BaAg₂SnS₄ [I222, #23] | r2SCAN0 | calculated smallest direct band-gap energy Eg,dir: 3.03 eV
CsErZnTe₃ [Cmcm, #63], on the r2SCAN+rVV10 structure | G₀W₀@HSE06 (remark: 4f levels left out) | calculated smallest direct band-gap energy Eg,dir: 2.83 eV [experiment: band gap 2.12 eV (approximate value)]
wurtzstannite Cu₂CdGeS₄ | HSE06+D3 | calculated smallest direct band-gap energy Eg,dir: 1.87 eV [experiment: band gap 2.05 eV (orthorhombic wurtzite-like, quoted from earlier experiment)]
BaTm₂CuO₅ [Pnma, #62] | r2SCAN+D4 (remark: 4f levels left out) | calculated smallest direct band-gap energy Eg,dir: 1.59 eV